{"compound": "orthorhombic Cr6 Ga6 Mn1", "space_group": "Immm, #71", "method": "r2SCAN meta-GGA", "length of lattice vector a [Å]": 4.946, "b lattice parameter [Å]": 8.557, "lattice parameter c [Å]": 8.571, "ρ [g/cm³]": 7.189, "avg. NN distance rNN [Å]": 2.518}
{"compound": "hexagonal Al2 Hf6 Pt1", "space_group": "P-62m, #189", "system": "-0.8% uniaxial strain along [1-100]", "method": "r2SCAN meta-GGA", "density of states within about 0.2 eV of the Fermi energy [states/eV per atom]": 0.738, "strain energy [meV/atom]": 0.692, "uniaxial stress (tension positive) [GPa]": -1.375}
{"compound": "orthorhombic Au7 Pt3", "space_group": "Amm2, #38", "method": "DFT (PBEsol)", "volume per atom [Å³ per atom]": 16.3}
{"compound": "Rb2Na2AuBr2Cl", "space_group": "P2/m", "method": "HSE06 hybrid DFT", "volume per atom [Å³ per atom]": 35.0}
{"compound": "rhombohedral S5 Se1 Te1 Zn7", "space_group": "R3m, #160", "method": "PET-MAD-S 1.6 (machine-learned potential)", "remark": "without LO-TO splitting", "ω_max(Γ) [cm^-1]": 343}
{"compound": "monoclinic Mn2 Ta5", "space_group": "C2/m, #12", "method": "DFT (PBEsol)", "θD from the mean sound velocity [K]": 304.1}
{"compound": "orthorhombic Ca1 O5 V2", "space_group": "Pmmn, #59", "method": "SevenNet-l3i5 (machine-learned potential)", "remark": "not the ground state", "volume per atom [Å³ per atom]": 13.2}
{"compound": "monoclinic C6H10F6N2Si", "space_group": "P2/c, #13", "system": "at 2 GPa", "method": "HSE06+D3", "theoretical bandgap energy [eV]": 5.38}
{"compound": "TeSe3O8", "space_group": "Pm", "method": "DD-r2SCANH", "strong optical absorption onset E_onset at 10 μm⁻¹ [eV]": 5.988, "reflectance at 589 nm [%]": 11.17, "refractive index at 589 nm": 2.004, "extinction coefficient κ (λ = 589 nm)": 0.000, "refractive index at 193 nm": 3.105, "extinction coefficient κ (λ = 193 nm)": 0.676}
{"compound": "theta-aluminum oxide", "system": "+1.2% uniaxial strain along [100]", "method": "MACE-MPA-0 (machine-learned potential)", "volume per atom [Å³ per atom]": 9.7, "measured": "unstrained Al2O3 (C2/m): volume 9.37 Å³/atom (diffraction)"}
{"compound": "orthorhombic Co3 Cu1 Ni2 Ta2", "space_group": "Cmmm, #65", "method": "MACE-MPA-0 (machine-learned potential)", "remark": "without LO-TO splitting", "ω_max(Γ) [cm^-1]": 269}
{"compound": "AgAuIn2Te4", "space_group": "I-42m", "method": "r2SCAN meta-GGA", "ρ [g/cm³]": 6.445, "avg. NN distance rNN [Å]": 2.766, "length of lattice vector a [Å]": 6.434, "lattice parameter c [Å]": 13.00, "average Au-site bond length (4 nearest neighbors) [Å]": 2.736}
{"compound": "tetragonal Al3 Cu1 Mo2", "space_group": "P4/mmm, #123", "method": "DFT (PBEsol)", "remark": "without LO-TO splitting", "ω_max(Γ) [cm^-1]": 364}
{"compound": "orthorhombic Pd2 Si4 V1 Zr1", "space_group": "Pmmm, #47", "method": "PET-OMAD-S (machine-learned potential)", "volume per atom [Å³ per atom]": 14.2}
{"compound": "Zr3Pd5", "space_group": "P4/mmm", "system": "+2.25% uniaxial strain along [110]", "method": "PET-OMat-S (machine-learned potential)", "volume per atom [Å³ per atom]": 18.0}
{"compound": "tetragonal Cr5 Ti1 Tl2", "space_group": "P-4m2, #115", "method": "PET-OMat-S (machine-learned potential)", "C44 [GPa]": 33.87, "Poisson's ratio (Voigt–Reuss–Hill average)": 0.293, "polycrystalline P-wave velocity [km s⁻¹]": 3.597, "shear sound speed (polycrystalline) [km s⁻¹]": 1.945, "θD from the mean sound velocity [K]": 260.8}
{"compound": "monoclinic TCNE (C6N4)", "space_group": "P21/c, #14", "system": "-0.8% biaxial strain in the (010) plane", "method": "r2SCAN+D3(BJ)", "first-shell C bond distance (max.) [Å]": 1.417, "ε⊥ (normal to the (010) plane) [%]": 0.763}
{"compound": "tetragonal Al5 Co4 W1", "space_group": "P4/mmm, #123", "method": "DFT (PBEsol)", "total magnetic moment per atom [Bohr magnetons per atom]": 0.04}
{"compound": "orthorhombic Mg1 Te2 Zn1", "space_group": "Pmn21, #31", "system": "+2% uniaxial strain along [100]", "method": "HSE06 hybrid DFT", "first-shell Zn bond distance (max.) [Å]": 2.703, "avg. transverse strain εT [%]": -0.577}
{"compound": "spinel CoFe2O4", "space_group": "Fd-3m", "system": "at 3 GPa", "method": "DFT (PBEsol)", "largest single-site spin moment (m_max) [μB]": 2.181}
{"compound": "hexagonal chromium monosulfide (CrS)", "space_group": "P63/mmc, #194", "method": "DFT (PBEsol)", "length of lattice vector a [Å]": 3.295, "lattice parameter c [Å]": 5.659, "ρ [g/cm³]": 5.246, "avg. NN distance rNN [Å]": 2.371, "minimum distance from Cr to its nearest neighbors [Å]": 2.371, "first-shell Cr bond distance (max.) [Å]": 2.371, "measured": "a = 3.469, c = 5.786 Å (polycrystal, 295 K, X-ray powder diffraction), density 4.85 g/cm³ (hexagonal)"}
{"compound": "orthorhombic antimony(III) telluride (Sb2Te3)", "space_group": "Fmm2, #42", "method": "r2SCANh", "theoretical smallest direct gap [eV]": 0.491}
{"compound": "trigonal As2 Br2 Mo1 W1", "space_group": "P3m1, #156", "system": "+2% biaxial strain in the (0001) plane", "method": "r2SCAN+D3(BJ)", "length of lattice vector a [Å]": 3.345, "lattice parameter c [Å]": 13.05, "ρ [g/cm³]": 7.739, "avg. NN distance rNN [Å]": 2.576, "minimum distance from Mo to its nearest neighbors [Å]": 2.567, "first-shell Mo bond distance (max.) [Å]": 2.595}
{"compound": "triclinic niobium(V) oxide (Nb2O5)", "space_group": "P-1, #2", "method": "QSGW", "theoretical bandgap energy [eV]": 5.26, "measured": "Nb2O5 (phase not stated): band gap 3.4 eV (approximate)"}
{"compound": "monoclinic Br3 Se1", "space_group": "Cm, #8", "method": "HSE06+D3", "theoretical smallest direct gap [eV]": 2.320}
{"compound": "tetragonal carbon dioxide (CO2)", "space_group": "P42/mnm, #136", "system": "at 4 GPa", "method": "r2SCAN+D3(BJ)", "frequency of the lowest Γ-point optical mode (negative values denote imaginary frequencies) [cm^-1]": 146.0}
{"compound": "rhombohedral Co4 P4 S1 Se3", "space_group": "R3, #146", "system": "+3% biaxial strain in the (11-20) plane, other dimensions held", "method": "HSE06 hybrid DFT", "theoretical bandgap energy [eV]": 1.52}
{"compound": "monoclinic C1 P2 S3 Y6", "space_group": "C2/m, #12", "method": "r2SCAN meta-GGA", "volume per atom [Å³ per atom]": 21.1}
{"compound": "tetragonal Al4 Cd1 Mg1 Y6", "space_group": "P4/mmm, #123", "method": "DFT (PBEsol)", "formation energy per atom [eV atom⁻¹]": -0.38}
{"compound": "orthorhombic Si1 Sn3 Sr4", "space_group": "Pmm2, #25", "system": "+3% uniaxial strain along [001], other dimensions held", "method": "DFT (PBEsol)", "density of states within about 0.2 eV of the Fermi energy [states/eV per atom]": 0.468, "strain energy [meV/atom]": 5.690, "uniaxial stress (tension positive) [GPa]": 1.833}
{"compound": "Sc3SnN2", "space_group": "P63/mmc", "method": "rMS-RPBEl", "formation energy per atom [eV atom⁻¹]": -1.45}
{"compound": "orthorhombic Hf3 Se8 Zr1", "space_group": "Pmmm, #47", "method": "MACE-MPA-0 (machine-learned potential)", "remark": "doubtful: it relaxed to a cell whose proportions differ from the given one's by over 8%; without LO-TO splitting", "ω_max(Γ) [cm^-1]": 207}